According to r2SCAN meta-GGA, tetragonal Ag1 Hf1 Pd1 (I4mm) has a mean atomic volume of 17.6 A^3/atom. At the r2SCAN meta-GGA level, tetragonal Fe1 Mo1 Ta6 (I4/mmm) shows a mean atomic volume of 16.8 A^3/atom. At the r2SCAN meta-GGA level, tetragonal Fe2 Pd1 Ta1 (P4/mmm) shows a mean atomic volume of 13.7 A^3/atom. According to r2SCAN meta-GGA, tetragonal Ca2 In1 Ir4 Sn3 (P-4m2) has a mean atomic volume of 21.4 A^3/atom. According to r2SCAN meta-GGA, orthorhombic In1 Mn1 S3 Y1 (Pnma) has a mean atomic volume of 22.7 A^3/atom. At the r2SCAN meta-GGA level, cubic Ca12 Sr17 (I-43m) shows a mean atomic volume of 51.9 A^3/atom. At the r2SCAN meta-GGA level, tetragonal Co3 In1 Sc4 (P4/mmm) shows a mean atomic volume of 17.4 A^3/atom. According to r2SCAN meta-GGA, KAg5Cl6 (C2/m) has a mean atomic volume of 22.6 A^3/atom. At the r2SCAN meta-GGA level, monoclinic Au1 Li2 Np1 O6 (C2/m) shows a mean atomic volume of 12.6 A^3/atom. According to r2SCAN meta-GGA, tetragonal As1 Hf1 Ni5 (P4/mmm) has a mean atomic volume of 12.9 A^3/atom. According to r2SCAN meta-GGA, CaPdIn4 (Cmcm) has a mean atomic volume of 23.6 A^3/atom. At the r2SCAN meta-GGA level, monoclinic Al4 Cu2 Y3 (C2/m) shows a mean atomic volume of 20.2 A^3/atom. At the r2SCAN meta-GGA level, orthorhombic Ag3 Au3 In2 (Pmmm) shows a mean atomic volume of 18.4 A^3/atom. At the r2SCAN meta-GGA level, tetragonal Hf4 Rh5 Ti1 (P4/mmm) shows a mean atomic volume of 16.7 A^3/atom. At the r²SCAN+U level, SrCa7Mn6Al2O20 (P1) shows a mean atomic volume of 12.1 A^3/atom. At the r²SCAN+U level, monoclinic Cs4 F7 Mo1 (C2/m) shows a mean atomic volume of 25.5 A^3/atom. At the r²SCAN+rVV10 level, monoclinic K1 Se4 Sr1 V1 (P21/m) shows a mean atomic volume of 29.0 A^3/atom. At the r²SCAN+rVV10 level, orthorhombic As2 Bi1 Eu1 Na3 Sr2 (Amm2) shows a mean atomic volume of 28.1 A^3/atom. According to r2SCAN meta-GGA, Ca2Pd4Zn3 (Cmce) has a mean atomic volume of 17.7 A^3/atom. At the r2SCAN meta-GGA level, Y2ScAg (P4/mmm) shows a mean atomic volume of 26.8 A^3/atom. At the r²SCAN+rVV10 level, monoclinic Cl6 Cs2 Hg1 Nb1 (C2/m) shows a mean atomic volume of 37.7 A^3/atom. At the r2SCAN meta-GGA level, tetragonal Ge3 Ir1 Sr1 (I4mm) shows a mean atomic volume of 20.3 A^3/atom. At the r2SCAN meta-GGA level, trigonal Mg1 O6 Si1 Te1 (P-31c) shows a mean atomic volume of 10.2 A^3/atom. At the r2SCAN meta-GGA level, orthorhombic Ga5 In1 Mg6 (Immm) shows a mean atomic volume of 19.2 A^3/atom. At the r2SCAN meta-GGA level, tetragonal Ga1 Ir4 La2 P3 (P-4m2) shows a mean atomic volume of 17.3 A^3/atom. According to r2SCAN meta-GGA, tetragonal Ca2 Mn6 Sc1 Si6 (I4/mmm) has a mean atomic volume of 16.8 A^3/atom. According to r²SCAN+rVV10, monoclinic Na1 Se4 Tl2 U1 (P2/m) has a mean atomic volume of 28.4 A^3/atom. According to r2SCAN meta-GGA, ScCoNi2C (P4/mmm) has a mean atomic volume of 11.3 A^3/atom. According to r²SCAN+rVV10, triclinic C18H12N2O4 (P-1) has a mean atomic volume of 10.1 A^3/atom. When it is measured, the volume is 10.91 Å³/atom (295 K, diffraction). At the r2SCAN meta-GGA level, orthorhombic Ga1 S5 Sc1 Sr2 (Cmc21) shows a mean atomic volume of 22.9 A^3/atom. At the r²SCAN+U level, monoclinic Ag1 Cl2 F3 Ni1 (C2/c) shows a mean atomic volume of 16.8 A^3/atom. According to r2SCAN meta-GGA, tetragonal Cu6 Fe1 Se8 Ti1 (P-42m) has a mean atomic volume of 21.8 A^3/atom.